r²SCAN+rVV10 predicts that a (11-20)-oriented CrRbSe2 surface (R-3m) (3.8 Å slab) has a max. atomic spin moment m_s of 3.090 μ_B.
HSE06 gives a (111)-oriented RhCa8 surface (Fm-3m) (6.4 Å slab) a calculated E_gap of 0.00 eV.
PET-MAD-S 1.6 (machine-learned potential) gives a (100)-oriented SnGaPd2Sr surface (P4/nmm) (9.2 Å slab) a surface formation energy of 0.87 J/m2.
HSE12 predicts that a (10-10)-oriented Ga3Pd2Ca3Ge surface (P-62m) (6.3 Å slab) has a work function Φ of 2.66 eV.
optPBE-vdW predicts that Co2IrSc4 (R-3m) has an average DOS within approximately ±0.2 eV of the Fermi level of 0.631 states/eV per atom.
HSE06+D3(BJ) predicts that C incorporated on the As sublattice (CAs) in Sb2AsS2 (C2/m) (1 out of 6) has a substitution energy of 3.52 eV.
r2SCAN predicts that a neutral Hf interstitial (Hf_i) in Bi3Hf2Cu (P-4m2) (supercell size: 24 atoms) has an average DOS within approximately ±0.4 eV of the Fermi level of 0.538 states/eV per atom.
PBEsol predicts that CoCr2 (I4/mmm) has a V/N of 10.8 A^3/atom.
SCAN+rVV10 predicts that Ba3BiO (R-3m) has an average DOS within approximately ±0.4 eV of the Fermi level of 0.542 states/eV per atom.
rVV10 gives Ta incorporated on the Mo sublattice (TaMo) in Mo2NaRb3O8 (P-3m1) (1 out of 6) (remark: doubtful: it includes the strain energy of another functional's geometry) a substitution energy of 0.83 eV.
SOGGA gives the neutral P vacancy (VP) (next to 1 Ga and 3 In) in GaIn5P6 (C222) (relative to the pure elements, supercell of 24 atoms) (remark: doubtful: it includes the strain energy of another functional's geometry) a ΔE_f of 2.51 eV.
HSE06 predicts that the (11-20) surface of BaZnGa (P63/mmc) (8.7 Å film) has a work function Φ of 2.84 eV.
LDA gives Ti incorporated on the vanadium sublattice (Ti_V) in MnMoV2 (Fm-3m) (Ti doping level: 12.5%) an average DOS within approximately ±0.4 eV of the Fermi level of 0.718 states/eV per atom.
PET-OMat-S (machine-learned potential) predicts that the neutral As vacancy (VAs) in Pd2BaPAs (I4/mmm) (relative to the pure elements, supercell of 30 atoms) has a ΔE_f of 1.79 eV.
SevenNet-l3i5 (machine-learned potential) gives a (101)-oriented SnGaMg4 surface (P4/mmm) (3.8 Å slab) a surface formation energy of 0.48 J/m2.
PBEsol gives calcium tin oxide (CaSnO3) (Cmcm) a V/N of 12.1 A^3/atom. In the lab, CaSnO3 (Pm-3m) shows a volume of 10.97 Å³/atom (diffraction).
r2SCAN predicts that a neutral Sn-on-Y antisite in Y4Sn3 (I-43d) (28-atom cell) has an average DOS within approximately ±0.4 eV of the Fermi level of 0.367 states/eV per atom.
r²SCAN+SOC gives Hf incorporated on the Y sublattice (HfY) in PtYSi (Pnma) (1 out of 8) (remark: doubtful: it includes the strain energy of another functional's geometry) a substitution energy of 0.75 eV.
MACE-MPA-0 (machine-learned potential) gives a (100)-oriented CrNb4N5 surface (I4/m) (3.4 Å slab) a surface formation energy of 1.39 J/m2.
r²SCAN+D3(BJ)-ATM gives the neutral C vacancy (VC) in AlNbC (P4/nmm) (relative to the pure elements, supercell of 48 atoms) (remark: doubtful) a ΔE_f of 0.17 eV.
PET-MAD-S 1.6 (machine-learned potential) predicts that a neutral Sn interstitial (Sn_i) in Sn2InMg9 (P4/mmm) (relative to the pure elements, supercell of 24 atoms) has a ΔE_f of 2.10 eV.
HSE06 predicts that Zn incorporated on the Ag sublattice (ZnAg) in Ag2CaSe2 (P-3m1) (1 out of 12) (remark: doubtful: the k-mesh, or the interpolation on it, may be too coarse) has a substitution energy of 0.87 eV.
PBEsol gives the (0001) surface of RhZn2Ga (P63/mmc) (11.9 Å film) a surface formation energy of 1.22 J/m2.
BEEF-vdW predicts that a two-dimensional structure of diarsenic trioxide (As2O3) (C2) (thickness 1 layer) has a harmonic average of the effective mass of holes over crystal directions of 1.309 m₀.